Calculated properties

## WHfO4 in P-421m
r2SCAN meta-GGA results
DOS within ~0.4 eV of E_F: 0.253 states/eV per atom

## (100) tetragonal ZrO2 surface, 7.2 Å slab
DFT (PBEsol) results
E_surf: 1.11 J/m²
experiment: ZrO2 (tetragonal, P42/nmc): mean surface energy 0.9 J/m² (powder, nanostructure, surface enthalpy, nanocrystalline, area from XRD crystallite size, oxide melt solution calorimetry)

## (100) ordered Sn0.5Ge0.5O2 surface in No. 119, 5.9 Å slab
RPBE results
calculated smallest direct gap: 1.618 eV

## L10 NiFe
DFT (PBEsol) results
volume: 10.8 Å³ per atom
experiment: volume 11.49 Å³/atom (diffraction)

## W5Mo2 in No. 12
DFT (PBE) results
calculated bandgap energy: 0.00 eV

## ordered PbGe2.5Si2.5 in No. 156, neutral germanium vacancy defect (Vac_Ge) (site 3 of 5), 36-atom host supercell, chemical potentials taken from the elemental phases
DFT (PBEsol) results
defect formation enthalpy ΔH_f: 3.05 eV

## (100) ordered Hf0.5Ti0.5O2 surface in No. 119, 5.8 Å slab
r2SCAN meta-GGA results
ionisation energy: 6.93 eV

## zinc-blende GaP in F-43m
GFN1-xTB (tight binding) results
volume: 22.5 Å³ per atom
experiment: volume 20.24 Å³/atom (diffraction)

## Al2NP in No. 8, neutral antisite aluminum on the phosphorus sublattice (Al_P), biaxially strained by -2.25% in the (10-10) plane (ordered-cell indices), supercell of 32 atoms
DFT (PBE) results
average outward displacement of the defect's nearest neighbors: -0.122 angstrom
displacement d_max of the most displaced host atom: 0.765 angstrom

## corundum-type In2O3
DFT (PBE) results
enthalpy of formation: -1.56 eV/atom
experiment: formation enthalpy -925.92 kJ/mol (α, 298 K)

## CsCl-type RuAl, neutral ruthenium vacancy defect (Vac_Ru), Al-rich limit, 32-atom supercell
DFT (PBE) results
defect formation enthalpy ΔH_f: 0.30 eV

## (010) In3Ga2P3As2 surface in No. 8, 6.2 Å slab
PET-MAD-S 1.6 (machine-learned potential) results
E_surf: 0.72 J/m²

## AgTaS3 in No. 63, arsenic atom occupying a sulfur lattice site (As_S) (4-fold site), substituted fraction x = 1/18
DFT (PBEsol) results
DOS within ~0.4 eV of E_F: 0.149 states/eV per atom

## AlB2P3 in No. 156, silicon atom occupying a boron lattice site (Si_B) (site 1 of 2), substituted fraction x = 1/8
DFT (PBE) results
lattice parameter a: 3.461 angstrom
lattice constant c: 8.721 angstrom
⟨d⟩ from the doped site to its 4 NNs: 2.260 angstrom
lattice volume change on a per-atom basis: 3.653 %

## (110) ScGaAl2N4 surface in No. 99, 4.3 Å slab
PET-OMAD-S (machine-learned potential) results
E_surf: 1.14 J/m²

## FeBr2, sheet
DFT (PBE) results
DOS within ~0.4 eV of E_F: 0.868 states/eV per atom
spin polarization around the Fermi energy: -99.90 %
max. atomic spin moment m_s: 3.495 Bohr magnetons